At the GFN1-xTB (tight binding) level, monoclinic ordered NbMoSe1.5S1.5 (Pm, no. 6) shows an incompressibility of 65 GPa.
At the LDA level, cubic Ag1 Au3 (Pm-3m, no. 221) (remark: doubtful) shows an incompressibility of 180 GPa.
According to PET-OMat-S (machine-learned potential), In4S4TeSe (P1) has an incompressibility of 58 GPa.
According to PET-OMat-S (machine-learned potential), rhombohedral ordered In0.6Ga0.4As0.2Sb0.8 (R3m, no. 160) has an incompressibility of 40 GPa.
According to SevenNet-0 (machine-learned potential), monoclinic Ga2 In1 Sb3 (Cm, no. 8) has an incompressibility of 38 GPa.
According to PBE, orthorhombic Mo1 O4 Si1 (Cmmm, no. 65) has an incompressibility of 270 GPa.
According to SevenNet-0 (machine-learned potential), cubic ordered Ba0.75Ca0.25TiO3 (Im-3m, no. 229) has an incompressibility of 163 GPa.
According to PET-OMat-S+D3(BJ) (machine-learned potential), rhombohedral Bi1 S1 Sb1 Te2 (R3m, no. 160) has an incompressibility of 38 GPa.
At the PET-MAD-S 1.6 (machine-learned potential) level, orthorhombic Si8 Ta1 W2 Zr1 (C222, no. 21) shows an incompressibility of 167 GPa.
At the PBE level, GaAlAsSb (Cm) shows an incompressibility of 54 GPa.
At the SevenNet-0 (machine-learned potential) level, rhombohedral Co6 Ni3 Ta1 V2 (R-3m, no. 166) shows an incompressibility of 222 GPa.
According to r2SCAN, cubic germanium nitride (I-43d, no. 220) has an incompressibility of 206 GPa. When Ge3N4 (Fd-3m) is measured, the bulk modulus is 322 GPa (laser ultrasonics).
According to PET-MAD-S 1.6 (machine-learned potential), rhombohedral Co1 O1 Pd1 Se1 (R3m, no. 160) has an incompressibility of 142 GPa.
At the PET-MAD-S 1.6+D3(BJ) (machine-learned potential) level, ScInAl2N4 (R-3m) shows an incompressibility of 232 GPa.
At the PET-OMat-S (machine-learned potential) level, monoclinic ordered Sc0.5In0.5N (C2/m, no. 12) shows an incompressibility of 178 GPa.
According to PET-MAD-S 1.6 (machine-learned potential), orthorhombic ordered Zn0.25Cd0.25Hg0.5S0.75Se0.25 (Pmm2, no. 25) has an incompressibility of 57 GPa.
According to PBE, WMoSb2 (P-6m2) has an incompressibility of 146 GPa.
According to SevenNet-0 (machine-learned potential), rhombohedral ordered NaTa0.5Nb0.5O3 (R3, no. 146) has an incompressibility of 111 GPa.
At the PET-OMat-S (machine-learned potential) level, trigonal C1 Nb1 Ta1 (P3m1, no. 156) shows an incompressibility of 220 GPa.
At the PET-OMAD-S (machine-learned potential) level, monoclinic C3 Ge1 Pb3 Sn1 (Cm, no. 8) shows an incompressibility of 79 GPa.
At the MACE-MPA-0 (machine-learned potential) level, rhombohedral ordered ScAl0.5Ga0.5O3 (R3, no. 146) shows an incompressibility of 175 GPa.
According to PET-MAD-S 1.6+D3(BJ) (machine-learned potential), monoclinic I8 Pb3 Sn1 (P2/m, no. 10) has an incompressibility of 13 GPa.
According to PET-MAD-S 1.6 (machine-learned potential), rhombohedral zinc silicon nitride (R3m, no. 160) has an incompressibility of 186 GPa.
According to PBE, bcc iron has an incompressibility of 189 GPa. As measured, Fe (Im-3m) has a bulk modulus of 160 GPa (approximate).
At the SevenNet-l3i5 (machine-learned potential) level, monoclinic Ge1 Si7 Ta1 W3 (Cm, no. 8) shows an incompressibility of 230 GPa.
According to PBEsol, Sn3PbS4 (Pm-3m) has an incompressibility of 63 GPa.
According to PET-MAD-S 1.6 (machine-learned potential), Cd4HgTe5 (I-4) has an incompressibility of 37 GPa.
According to PBEsol, monoclinic Ge1 In2 O7 Si1 (Cm, no. 8) has an incompressibility of 133 GPa.
At the PBE level, cubic Cu1 H6 Na1 Zn2 (Fm-3m, no. 225) shows an incompressibility of 62 GPa.
According to rigid-ion Morse (force field), monoclinic Ge2 O6 Ti1 (C2, no. 5) has an incompressibility of 5 GPa.
According to PBE+D3(BJ), hexagonal I1 Mo1 P1 (P63mc, no. 186) has an incompressibility of 72 GPa.
According to PET-MAD-S 1.6 (machine-learned potential), monoclinic Al3 Ga4 Zn1 (Cm, no. 8) has an incompressibility of 67 GPa.